Computed values

[r²SCAN, from the optical spectrum] rhenium disilicide (I4/mmm): free-carrier plasma energy = 6.41 eV
[PBEsol] La2PI2 (P-3m1): intrinsic resistivity at 300 K = 42 uOhm cm
[r²SCAN+rVV10, for the best-conducting or the mean polarisation] YB2C2 (P4/mbm): energy of the first plasmon for the polarisation of highest conductivity or averaged over polarisations = 1.66 eV
[r2SCAN] Cs4(N3)3Br (P42/mmc): crystallographic density D_x = 3.60 g/cm³, decomposition energy (negative if stable) = 6 meV/atom, cohesive energy = 3.82 eV per atom
[r2SCAN] MgTi3ON3 (P4/mmm): heat of formation = -2.1 eV per atom
[r2SCAN] NbRh (P4/mmm): heat of formation = -0.5 eV per atom
[the Bethe-Salpeter equation (on r²SCAN's bands)] KSrCeSbO6 (F-43m): total oscillator strength per unit volume of the lowest-energy bright exciton = 0.98 per nm³, E(S_1) − E(T_1) = 4.0 meV, lowest singlet exciton binding energy from the Bethe–Salpeter equation = 1.103 eV, energy offset ΔE of the lowest optically bright exciton from the lowest singlet state = 376 meV
[r2SCAN] zinc tetracyanoplatinate (P-42m): calculated E_g = 2.6 eV
[HSE06] WOI3 (Immm): calculated E_g = 0.8 eV
[a calculation of effective masses (r²SCAN on HSE06's structure, without spin-orbit coupling)] K2ZnO2 (Ibam): m_h* along the lightest direction = 3.12 m₀, m_h* along the heaviest direction = 11.67 m₀, energy separation between the highest and second-highest valence bands at the VBM k-point = 0.23 eV, minimum energy separation to the next conduction band for states near the CBM = 3.28 eV, minimum VB1–VB2 splitting over states near the VBM = 0.12 eV
[r²SCAN+rVV10, harmonic] PbSbO2I (Cmcm), element: Sb: r2SCAN frequency of the lowest optical mode at Γ (negative values denote imaginary frequencies) = 57 cm-1, r2SCAN wavenumber of the highest optical mode at Γ excluding the non-analytical term = 542 cm-1, r2SCAN frequency of the softest cell-doubling mode (imaginary shown as negative) = 30 cm-1, frequency of the leading phonon instability in r²SCAN (negative, 0 if no mode is unstable) = 0 cm-1, maximum phonon frequency (r2SCAN) = 570 cm-1, first moment of the normalized r2SCAN phonon density of states = 204 cm-1
[G0W0 with spin-orbit coupling] Ba2SiTe4 (P21/m): calculated E_g = 2.2 eV
[r2SCAN] ScP5 (P21/m): crystallographic density D_x = 2.95 g/cm³, cohesive energy = 4.03 eV per atom
[r²SCAN+rVV10] thallium magnesium chloride (Pm-3m): atomic volume = 24 A^3/atom
[HSE06 with spin-orbit coupling] Li2AuP (F-43m): E_inv (HSE06, negative for inverted bands) = -0.60 eV
[r2SCAN] cubic perovskite silver niobate: crystallographic density D_x = 6.65 g/cm³, decomposition energy (negative if stable) = 45 meV/atom, cohesive energy = 5.62 eV per atom; vs lab value: AgNbO3 (perovskite type): density 6.782 g/cm³ (X-ray cell volume)
[r2SCAN] NaBaPtH5 (Imm2): calculated minimum direct band gap = 1.49 eV
[PBEsol, fully quasi-harmonic] AlB2-type niobium diboride (P6/mmm): full-QHA α_V/3 at 300 K (PBEsol) = 5.9 10⁻⁶/K; vs lab value: linear thermal expansion coefficient 8 10⁻⁶/K (300 to 1300 K)
[PBEsol, Reuss's bound at 300 K] AuGa (Pnma): PBEsol Reuss bulk modulus K_R at 300 K = 97 GPa
[HSE06] NbOClF (C2): calculated minimum direct band gap = 1.95 eV
[r²SCAN+U] lithium nickel oxide (P21/c): magnetization M = 0.0 μB per atom
[phonons alone in PBEsol, at 300 K] K2Cd2SnP (P4mm): electron mean free path at 300 K = 13.0 nm
[HSE06] ScPO4 (Cmcm): calculated E_g = 5.4 eV; vs lab value: ScPO4 (I41/amd): optical gap 7.5 eV (powder, exciton peak in VUV luminescence excitation spectrum)
[r²SCAN with independent particles and r²SCAN's gap] Ba2Zn3As2O2 (I4/mmm): ε_∞ (IPA) = 9.05, polarization-dependent absorption edge shift = 0.51 eV